| Compound | Symmetry | experiment | Method | Bulk modulus [GPa] |
|---|---|---|---|---|
| MoIn7Ga8Sb16 | I-42m | - | r²SCAN+rVV10 | 50 |
| Sc5GeS5 | C2/m | - | r²SCAN+rVV10 | 86 |
| SrCa(CO3)2 | Pmc21 | - | r²SCAN+rVV10 | 80 |
| Ba3Bi4O12 | Im-3m | - | r2SCAN meta-GGA | 122 |
| Li4Zr3O8 | P2/c | - | r2SCAN meta-GGA | 113 |
| Mg8AlSn7As16 | I-4 | - | r2SCAN meta-GGA | 54 |
| LaCuGe2 | Cmcm | - | r²SCAN+rVV10 | 92 |
| Bi2SeS2 | R-3m | - | r²SCAN+rVV10 | 35 |
| Hf3SnO8 | P1 | - | r2SCAN meta-GGA | 215 |
| Sr2Hf3O8 | C2/m | - | r²SCAN+rVV10 | 122 |
| Re2N | P63/mmc | bulk modulus 401 GPa (powder, experimental bulk modulus from cited work) | DFT (PBEsol) | 425 |
| TaW2B4 | Immm | - | r²SCAN+rVV10 | 350 |
| Pb7SnTe8 | Fm-3m | - | r²SCAN+rVV10 | 45 |
| BiZn2FeTi2(PO4)6 | R3 | - | r²SCAN+U | 113 |
| Co13Ga3 | Amm2 | - | r2SCAN meta-GGA | 185 |
| CaCrO3 | Pnma | bulk modulus 189 GPa (perovskite, 298 K, high-pressure x-ray diffraction) | r²SCAN+U | 194 |
| Mn5Si2 | P41212 | - | r2SCAN meta-GGA | 93 |
| HfSn15Te16 | R-3m | - | r²SCAN+rVV10 | 46 |
| half-Heusler LuPdBi | - | - | r²SCAN+rVV10 | 96 |
| SrZnB2O5 | C2 | - | r2SCAN meta-GGA | 68 |
| ZrV2O7 | Pa-3 | bulk modulus 17 GPa (high-pressure synchrotron X-ray powder diffraction) | r²SCAN+U | 76 |
| InTe3 | Cmcm | - | r²SCAN+rVV10 | 39 |
| CrPd6Te2 | I4mm | - | r2SCAN meta-GGA | 108 |
| Zr4AsTe5 | R-3m | - | r2SCAN meta-GGA | 28 |